Computed values

formula & symmetry & system & method & volume [Å³/atom] & experiment \\
\hline
In$_3$PAsSb & P3m1, no. 156 & - & MACE-MPA-0 (machine-learned potential) & 31 & - \\
TiSn$_2$S$_2$Se$_4$ & P3m1, no. 156 & -2% axial strain in the [11$\bar{2}$0] direction & PBE+D3(BJ) & 23 & - \\
clausthalite (lead(II) selenide) & - & - & r2SCAN & 29 & volume = 28.45 Å³/atom (120 K, diffraction) \\
Ti$_5$Al$_2$C$_3$ MAX phase & - & (0001) biaxial strain, ε = -1.5% & PET-MAD-S 1.6 (machine-learned potential) & 13 & - \\
MoFeB & Fmmm & +1% biaxial strain in the (001) plane & PBE & 11 & - \\
GeSiO$_4$ & Cmmm, no. 65 & (001) biaxial strain, ε = -1.5% & PBEsol & 8 & - \\
jadeite (NaAlSi$_2$O$_6$) & C2/c, no. 15 & (001) biaxial strain, ε = -0.75% & PET-OMat-S+D3(BJ) (machine-learned potential) & 10 & unstrained NaAlSi2O6 (C2/c): volume = 10.02 Å³/atom (64 K, diffraction) \\
KLaTiNbO6 & F-43m & at 2.5 GPa & MACE-MPA-0 (machine-learned potential) & 13 & - \\
Sn$_2$N$_2$S & P6$_3$/mmc, no. 194 & - & PET-MAD-S 1.6 (machine-learned potential) & 15 & - \\
SnSiO$_4$ & P$\bar{4}$2$_1$m, no. 113 & (001) biaxial strain, ε = +0.75% & rigid-ion Morse (force field) & 10 & - \\
InGa5SbAs5 & P3m1 & +1% biaxial strain in the (0001) plane & PET-MAD-S 1.6+D3(BJ) (machine-learned potential) & 25 & - \\
Mo4SSeTe6 & Pm, No. 6 & +1% [010] uniaxial strain & PBE+D3(BJ) & 23 & - \\
BiIr2NbS8 & Pmn2_1, orthorhombic & -1% (001) biaxial strain & r²SCAN+D3(BJ) & 20 & - \\
wurtzite magnesia & - & - & rVV10 & 12 & MgO (Fm-3m): volume = 9.35 Å³/atom (300 K, diffraction) \\
SnWO$_5$ & Pmn2$_1$, no. 31 & pressure: 3 GPa & PBEsol & 14 & - \\
B2 RhAl & Pm-3m & at 3 GPa & PBE & 13 & - \\